| Formula | Symmetry | Case | Method | Remark | Result | measured |
|---|---|---|---|---|---|---|
| TaO4 | P4/mcc | - | DFT-PBE | - | density of states within about 0.4 eV of the Fermi level 0.207 states/eV per atom | - |
| orthorhombic Co2Ni5 | No. 71 | - | WC | - | net magnetic moment 0.92 μB per atom | - |
| cubic BaHf2O6Sr | No. 225 | +1% equibiaxial strain in (111) | DFT-PBE | - | volume 14.9 Å³ per atom | - |
| rhombohedral Co2Ni3Si10 | No. 166 | - | PET-OMat-S (machine-learned potential) | - | shear modulus (Hill average) 48.79 GPa; Young's modulus (Hill average) 132.1 GPa; elastic constant C11 222.3 GPa; elastic constant C12 118.2 GPa; elastic constant C13 110.0 GPa; elastic constant C33 229.9 GPa | - |
| triclinic ordered BeI1.25Br0.75 | No. 1 | at 1.5 gigapascals | r²SCAN+D3(BJ) | - | volume 28.6 Å³ per atom | - |
| TiSn2S6 | - | sheet, +2.25% biaxial strain in its plane | DFT-PBE | doubtful: the k-points may have missed a band edge, or a crossing of bands | mean electron effective mass 0.97 electron masses | - |
| trigonal Ga2In2N3Sb | No. 156 | - | rev-vdW-DF2 | - | volume 17.3 Å³ per atom | - |
| alpha-O3W | No. 129 | - | DFT (r2SCAN) | doubtful: it includes the strain energy of another functional's geometry | formation energy -2.25 eV per atom | O3W (monoclinic, P21/c): formation enthalpy -842.7 kJ/mol (298 K) |
| B20 MnSi | - | -0.8% [111] uniaxial strain | DFT-PBEsol | - | net magnetic moment 0.46 μB per atom | unstrained MnSi (cubic B20, P213): saturation moment per atom 0.2 μB (single crystal, SQUID magnetometry) |
| orthorhombic ordered Ge0.3Si0.7 | No. 44 | +3% equibiaxial strain in (001) | GFN1-xTB (tight binding) | doubtful: the gap is so narrow that the bands may be inverted | hole mass (harmonic mean over directions) 0.240 m_e | - |
| tetragonal CoNa6O4 | No. 137 | - | PBE+U | - | volume 14.0 Å³ per atom | - |
| B2 AlRu | - | - | DFT-PBE | - | Poisson's ratio (Hill average) 0.274; longitudinal speed of sound in a polycrystal 6.643 km/s; transverse speed of sound in a polycrystal 3.706 km/s; elastic Debye temperature 514.7 K | Poisson's ratio 0.28 (polycrystal, experimental column of Table 8) |
| hexagonal B2NP | No. 187 | - | PBE+D3(BJ) | - | shear modulus (Hill average) 44.05 GPa; Young's modulus (Hill average) 113.6 GPa; elastic constant C11 444.6 GPa; elastic constant C12 232.7 GPa; elastic constant C13 -2.52 GPa; elastic constant C33 30.07 GPa | - |
| monoclinic CO8Si2Sn | No. 5 | - | DFT (r2SCAN) | - | volume 12.0 Å³ per atom | - |
| ZnS | P63/mmc | - | MS2 | - | theoretical smallest direct gap 1.923 eV | ZnS (sphalerite, F-43m): band gap 3.6 eV |
| Ag2CuSn | Pm | +1.2% biaxial strain in the (001) plane | DFT (r2SCAN) | doubtful | energy relative to the unstrained cell 1.306 meV/atom | - |
| Ni3Au | Imm2 | - | MACE-MPA-0 (machine-learned potential) | - | formation energy 0.16 eV per atom | - |
| CuScCl4 | P2/m | - | PBE+D3(BJ) | - | volume 22.2 Å³ per atom | - |
| hexagonal C2TaV | No. 186 | at 5 gigapascals | PET-OMAD-S (machine-learned potential) | - | volume 11.7 Å³ per atom | - |
| trigonal CGe2Pb9 | No. 156 | - | PET-MAD-S 1.6 (machine-learned potential) | - | formation energy 0.53 eV per atom | - |
| hexagonal CoP | No. 194 | - | PET-OMat-S (machine-learned potential) | - | volume 12.0 Å³ per atom | CoP (Pnma): volume 11.66 Å³/atom (diffraction) |
| trigonal ordered Cd0.5Zn0.5Se | No. 156 | - | optB88-vdW | doubtful: it includes the strain energy of another functional's geometry | formation energy -0.61 eV per atom | - |
| Mg2Mn2SSeTe2 | P4mm | - | MACE-MPA-0 (machine-learned potential) | not the ground state; doubtful: it includes the strain energy of another functional's geometry | formation energy -0.63 eV per atom | - |
| hexagonal BePbS2 | No. 187 | - | rVV10 | - | density 4.609 g/cm³; mean distance to the nearest neighbour 2.368 Å; lattice constant a 3.618 Å; lattice constant c 17.82 Å; mean distance from the Be site to its 3 nearest neighbours 2.089 Å | - |